Simulation summary

| Compound | Space group | System | Theory | Remark | Result | measured |
|---|---|---|---|---|---|---|
| Rb2SrCl4 | I4/mmm | - | r²SCAN+D3 | - | energy of formation -2.50 eV/atom | - |
| tetragonal ordered InSe₀.₅S₀.₅ | P4/nmm, no. 129 | - | r²SCAN+rVV10 | - | volume 23.3 Å³/atom | - |
| tetragonal lithium tetrafluoroberyllate | I4̄2m, no. 121 | - | DFT-r2SCAN | - | static permittivity 3.9 | - |
| tetragonal KNaLi₁₂S₇ | I4mm, no. 107 | - | DFT-HSE06 | - | theoretical band gap 4.05 eV | - |
| Hg(SCN)Cl | Pnma | - | DFT-HSE06 | - | theoretical band gap 3.55 eV | - |
| orthorhombic ZnAlSbSe | Pmm2, no. 25 | - | r²SCAN+rVV10 | - | net moment 0.00 μB/atom | - |
| tetragonal Hf₃Bi | I4/mmm, no. 139 | - | DFT-r2SCAN | - | net moment 0.13 μB/atom | - |
| tetragonal Li₂MoOsAl₄ | P4/mmm, no. 123 | - | DFT-r2SCAN | - | highest vibration at Γ, without the longitudinal shift 470 cm⁻¹; lowest optical vibration 149 cm⁻¹; root-mean-square frequency of the vibrations 301 cm⁻¹ | - |
| orthorhombic Re₃BeAlSi₄ | Imm2, no. 44 | - | DFT-r2SCAN | - | net moment 0.00 μB/atom | - |
| BiSnTe | P3m1 | - | r²SCAN+rVV10 | - | width of the hyperbolic range of photon energy 0.00 eV; chroma C* 3; lightness L* 96; redness a* 1; yellowness b* 3; least plasma energy over polarisations 8.43 eV | - |
| tetragonal KAg₂As | I4/mmm, no. 139 | - | DFT-r2SCAN | - | density 4.78 g/cm³; energy above competing phases 61 meV/atom | - |
| tetragonal Tl₂PbSb | P4/nmm, no. 129 | - | PBEsol, quasi-harmonic to first order | - | mean linear thermal expansion at 300 K by PBEsol 32.4 10⁻⁶/K; mean Grüneisen parameter at 300 K by PBEsol 2.63; thermal pressure coefficient at 300 K by PBEsol 3.77 MPa/K | - |
| rosiaite (lead metaantimonate) | - | - | DFT-HSE06 | - | theoretical least direct gap 3.75 eV | - |
| tetragonal CsTiF₅ | P4/m, no. 83 | - | r²SCAN, of the electrons alone, at long wavelengths | - | refractive index 1.489; birefringence 0.010 | - |
| Ba2NbO2F4 | I4/mmm | - | DFT-PBEsol | the magnetic order is undecided | net moment 0.08 μB/atom | - |
| tetragonal NaMg₂RhPd₂ | P4/mmm, no. 123 | - | DFT-r2SCAN | - | resistivity at 300 K of a square wire 8 nm wide in r2SCAN 15.5 μΩ cm | - |
| rhombohedral ordered Ga₀.₅Al₀.₅As | R3m, no. 160 | - | r²SCAN+rVV10 | - | energy of formation -0.52 eV/atom | - |
| Na7S2Cl3 | P3m1 | - | r²SCAN+rVV10 | - | largest coupling of a longitudinal thickness vibration 12.3 %; largest longitudinal piezoelectric strain coefficient 19.6 pC/N; largest longitudinal piezoelectric stress coefficient 0.55 C/m²; largest longitudinal piezoelectric voltage coefficient 256.2 mV m/N; hydrostatic piezoelectric coefficient 12.5 pC/N; largest piezoelectric shear coefficient 19.1 pC/N | - |
| hydrophilite (calcium chloride) | - | - | DFT-r2SCAN | - | net moment 0.00 μB/atom | - |
| hexagonal YbAgSn | P6̄m2, no. 187 | - | DFT-r2SCAN | - | volume 23.8 Å³/atom | volume 24.03 Å³/atom (diffraction) |
| orthorhombic CoSeCl | Pmmn, no. 59 | - | r²SCAN+rVV10 | the magnetic order is undecided | largest atomic moment 0.17 μB; magnetisation 0.00 T; size of the spin polarisation at Fermi level 0.0 %; lead of parallel spins over the best other order -1 meV per magnetic atom | - |
| SnIBr | Pnma | - | rev-vdW-DF2 | - | energy of formation -0.67 eV/atom | - |
| LiBaF3 | Pm-3m | - | r²SCAN+rVV10 | without LO-TO splitting | top optical phonon 393 cm-1 | - |
| K3NaB3N3 | P3 | - | DFT-r2SCAN | - | volume 31.7 Å³/atom | - |
| rhombohedral K₄ZnAs₂ | R3̄m, no. 166 | - | r²SCAN+rVV10 with independent particles and r²SCAN+rVV10's gap | - | electronic permittivity by independent particles 5.47; spread of the onset of absorption between polarisations 0.24 eV | - |
| tetragonal CaAlSiH | P4/nmm, no. 129 | - | DFT-r2SCAN | - | energy of formation -0.46 eV/atom | - |
| orthorhombic ScCuBe₄ | Cmmm, no. 65 | - | DFT-r2SCAN | - | density 3.65 g/cm³; energy above competing phases -3 meV/atom; cohesive energy 4.07 eV/atom; states at Fermi level 0.34 per eV per atom | - |
| cubic rubidium tetrafluoroborate | P2₁3, no. 198 | ISPIN = 1 | DFT-r2SCAN | - | theoretical least direct gap 8.51 eV | - |
| hexagonal LiNbPd₆ | P6₃/mmc, no. 194 | - | DFT-r2SCAN | - | energy of formation -0.34 eV/atom | - |
| tetragonal CaGa₂Te₄ | I422, no. 97 | - | r²SCAN, of the electrons alone, at long wavelengths | - | refractive index 2.994; birefringence 0.491 | - |
| hexagonal molybdenum diselenide | P6₃/mmc, no. 194 | - | phonons at Γ and the response to a field (r²SCAN+rVV10) | - | static permittivity, as AMSET was given it 13.2; polar phonon's effective energy 38 meV | - |
| orthorhombic Hf₂GeO₆ | Imm2, no. 44 | - | DFT-r2SCAN | - | net moment 0.00 μB/atom | - |